MgAuAg3 [C2/c] by r²SCAN -> cell parameter a 4.059 angstrom, length of lattice vector b 21.08 angstrom, lattice constant c 4.050 angstrom
ZrTiSe4 [P2/m], Sn substituting for Se (next to 1 Ti and 2 Zr), 1 in 16 by r²SCAN+rVV10 -> cell parameter a 6.299 angstrom, length of lattice vector b 3.625 angstrom, lattice constant c 6.294 angstrom, ⟨d⟩ from the doped site to its 3 NNs 2.918 angstrom, relative variation of the volume per atom 0.486 %
Ni₄Ti₃ [R3̄], substitutional Zr impurity at the Ni site (8-fold site), 6.25% Zr by r²SCAN -> cell parameter a 11.25 angstrom, lattice constant c 5.065 angstrom, ⟨d⟩ from the doped site to its 8 NNs 2.648 angstrom, relative variation of the volume per atom 2.885 %
Sr2HfTe4 [Pbam] by r²SCAN -> cell parameter a 8.241 angstrom, length of lattice vector b 13.49 angstrom, lattice constant c 4.447 angstrom
MgO₈Sn₂Zn₃ [Imm2] by r²SCAN -> cell parameter a 6.019 angstrom, length of lattice vector b 6.229 angstrom, lattice constant c 8.680 angstrom
Ge₂SnTe₃ [P2₁/m] by GGA-PBEsol -> cell parameter a 6.323 angstrom, length of lattice vector b 4.133 angstrom, lattice constant c 13.21 angstrom, density 6.277 g cm⁻³, average distance from each atom to its closest neighbor 2.788 angstrom, conventional unit cell angle β 97.41 degrees
Ag₃S₃SeV [R3m], substitutional Pb impurity at the Ag site, 1 in 12 by HSE -> cell parameter a 8.741 angstrom, lattice constant c 10.68 angstrom, ⟨d⟩ from the doped site to its 4 NNs 2.793 angstrom, relative variation of the volume per atom 3.821 %
Sb₄SiTe₇ [P3̄m1], substitutional Sn impurity at the Sb site (site 1 of 2), 1 in 12 by r²SCAN+rVV10 -> cell parameter a 4.236 angstrom, lattice constant c 23.85 angstrom, ⟨d⟩ from the doped site to its 6 NNs 3.118 angstrom, relative variation of the volume per atom -0.606 %
AlMn₄W [F4̄3m] by GGA-PBEsol -> cell parameter a 6.572 angstrom
TeTi₅ [Cmmm] by r²SCAN -> cell parameter a 4.018 angstrom, length of lattice vector b 13.18 angstrom, lattice constant c 4.007 angstrom
CdHgSe₄Zn₂ [P4̄2m] by GGA-PBEsol -> cell parameter a 5.835 angstrom, lattice constant c 5.934 angstrom
La₂Rh₉Sr [R3̄m] by r²SCAN -> cell parameter a 5.341 angstrom, lattice constant c 26.40 angstrom
Zr3NbAl2C2 [P3m1] by r²SCAN -> cell parameter a 3.258 angstrom, lattice constant c 14.43 angstrom
GeSi₁₁Sn₂ [Cm] by GGA-PBEsol -> cell parameter a 6.862 angstrom, length of lattice vector b 3.952 angstrom, lattice constant c 22.84 angstrom
Ag₃As₂O₈ [P1̄] by r²SCAN -> cell parameter a 5.009 angstrom, length of lattice vector b 5.948 angstrom, lattice constant c 6.809 angstrom
Ba2Ag4BiAs3 [P-4m2] by r²SCAN -> cell parameter a 4.627 angstrom, lattice constant c 11.60 angstrom
Bi₂O₉Si₃ [P6₃/m], substitutional Au impurity at the Si site, 1 in 6 by HSE -> cell parameter a 6.819 angstrom, lattice constant c 9.771 angstrom, ⟨d⟩ from the doped site to its 4 NNs 1.971 angstrom, relative variation of the volume per atom 0.143 %
Cd₂S₃Te₃Zn₄ [P3m1] by r²SCAN -> cell parameter a 4.172 angstrom, lattice constant c 20.63 angstrom
O₄PbU [Pbcm], substitutional Li impurity at the Pb site, 1 in 4 by GGA-PBEsol -> cell parameter a 5.475 angstrom, length of lattice vector b 7.888 angstrom, lattice constant c 8.173 angstrom, ⟨d⟩ from the doped site to its 3 NNs 1.943 angstrom, relative variation of the volume per atom -2.253 %
BLaNi₄ [P3̄1m], substitutional P impurity at the B site, 1 in 6 by r²SCAN -> cell parameter a 5.107 angstrom, lattice constant c 6.980 angstrom, ⟨d⟩ from the doped site to its 6 NNs 2.175 angstrom, relative variation of the volume per atom 2.032 %
Ge₆Si₃Sn₇ [P3m1], substitutional Sb impurity at the Sn site (site 5 of 7), 1 in 21 by r²SCAN -> cell parameter a 4.260 angstrom, lattice constant c 28.02 angstrom, ⟨d⟩ from the doped site to its 4 NNs 2.721 angstrom, relative variation of the volume per atom 0.366 %
CSc₂ [P3̄m1], substitutional Ir impurity at the Sc site, 1 in 18 by r²SCAN -> cell parameter a 3.304 angstrom, lattice constant c 5.599 angstrom, ⟨d⟩ from the doped site to its 3 NNs 2.151 angstrom, relative variation of the volume per atom -2.203 %
cotunnite PbCl2 [Pnma] by HSE -> cell parameter a 7.948 angstrom, length of lattice vector b 4.182 angstrom, lattice constant c 10.23 angstrom, density 5.431 g cm⁻³, average distance from each atom to its closest neighbor 2.840 angstrom, shortest interatomic distance 2.826 angstrom; vs experiment: a = 7.605 Å (compiled crystal data, on the paper's own axes), density = 5.85 g/cm³ (cotunnite)
AsGa₂In₅P₆ [Cm] by r²SCAN -> cell parameter a 13.57 angstrom, length of lattice vector b 4.102 angstrom, lattice constant c 12.36 angstrom, conventional unit cell angle β 95.86 degrees
Br₆Cs₂Np [Fm3̄m], substitutional S impurity at the Br site, 1 in 24 by GGA-PBEsol (remark: not the ground state; doubtful: the cells may be in different spin or electronic states, so their differences needn't come from the stated change) -> cell parameter a 10.95 angstrom, relative variation of the volume per atom -0.387 %
NiO₆PbSr₃ [R3̄c], substitutional F impurity at the O site, 1 in 24 by HSE -> cell parameter a 9.723 angstrom, lattice constant c 11.41 angstrom, ⟨d⟩ from the doped site to its 2 NNs 2.374 angstrom, relative variation of the volume per atom 1.078 %
π-phase Al₉FeMg₃Si₅, substitutional Zn impurity at the Al site (3-fold site), 1 in 18 by r²SCAN -> cell parameter a 6.590 angstrom, lattice constant c 7.837 angstrom, ⟨d⟩ from the doped site to its 3 NNs 2.507 angstrom, relative variation of the volume per atom 0.061 %
RuSiZn₂ [P6₃/mmc] by r²SCAN -> cell parameter a 3.982 angstrom, lattice constant c 8.501 angstrom, density 7.394 g cm⁻³, average distance from each atom to its closest neighbor 2.428 angstrom, shortest interatomic distance 2.299 angstrom
Cd₄SSe₃ [Pmm2] by r²SCAN -> cell parameter a 4.293 angstrom, length of lattice vector b 8.589 angstrom, lattice constant c 6.060 angstrom
RuZr₄ [I4/m] by r²SCAN -> cell parameter a 7.910 angstrom, lattice constant c 3.312 angstrom, density 7.469 g cm⁻³, average distance from each atom to its closest neighbor 2.823 angstrom, shortest interatomic distance 2.823 angstrom
RuTaTi₄ [C2/m] by r²SCAN -> cell parameter a 9.522 angstrom, length of lattice vector b 4.506 angstrom, lattice constant c 5.531 angstrom
Mo₄Se₅Te₃ [Pm] by r²SCAN+D3(BJ) -> cell parameter a 5.849 angstrom, length of lattice vector b 3.386 angstrom, lattice constant c 13.56 angstrom